Computed values

When Gd3CoSn (Pm-3m) is calculated with r²SCAN (remark: without LO-TO splitting), the highest-frequency Γ mode without LO–TO splitting is 168 cm⁻¹. We ran HSE06 on Ba4As2HBr (R-3m) and found that its calculated lowest direct bandgap is 1.951 eV. When Ba2CN2I2 (C2/m) is calculated with vdW-DF-C09, the formation energy per atom is -1.61 eV/atom. We ran PBEsol on SrPt2Zn3 (P6/mmm) and found that its length of lattice vector a is 5.514 Å, its lattice parameter c is 4.088 Å, its crystal density is 10.40 g/cm³ and its nearest-neighbor distance averaged over all atoms is 2.689 Å. We ran HISS on Hf4N (Cmmm) (on the lattice of Ti4N) and found that its frequency of the lowest Γ-point optical mode (negative values denote imaginary frequencies) is -38.08 cm⁻¹. When Co3NiCu8 (P-3m1) is calculated with PET-OMat-S (machine-learned potential), the cell volume per atom is 11.4 A^3/atom. When MgBe2As2 (P-3m1) is calculated with HSE06, the calculated band gap is 0.97 eV. When InAl4PSb4 (I-4) is calculated with PBEsol, the harmonic mean of the directional hole effective masses is 0.200 mₑ, the VRH shear modulus G is 29.62 GPa, the Hill-averaged Young's modulus is 75.70 GPa, the C11 is 90.13 GPa and the C12 is 36.86 GPa. When ZnIn2Se4 (P-42m) (+1% biaxial strain in the (001) plane) is calculated with evGW0@PBEsol, the calculated lowest direct bandgap is 1.746 eV. In experiments on unstrained ZnIn2Se4 (alloy, I-42m), the smallest direct gap is 1.82 eV. We ran MACE-MPA-0 (machine-learned potential) on Au6LiAg (Cmmm) and found that its frequency of the lowest Γ-point optical mode (negative values denote imaginary frequencies) is 45.65 cm⁻¹. When Sb2Se2Te (R-3m) (at a pressure of 1.5 GPa) is calculated with rev-vdW-DF2 (remark: without LO-TO splitting), the highest-frequency Γ mode without LO–TO splitting is 192 cm⁻¹. When barium antimonate (BaSb2O6) (P4/mmm) (+2% biaxial strain parallel to (001)) is calculated with revTPSS, the electronic DOS in a window of about ±0.2 eV centered on the Fermi energy is 0.241 states/eV per atom. We ran HSE06 on Cd2HgZnSe4 (Pmm2) and found that its cell volume per atom is 27.5 A^3/atom. We ran PBEsol on tetragonal yttrium dicarbide (-2% biaxial strain parallel to (001)) and found that its frequency of the lowest Γ-point optical mode (negative values denote imaginary frequencies) is 375.6 cm⁻¹. We ran PBEsol on YScSb (P4/nmm) and found that its bulk modulus B_0 is 76 GPa. We ran HSE06+D3 on Al2S2IBr (Cm) and found that its calculated band gap is 2.84 eV.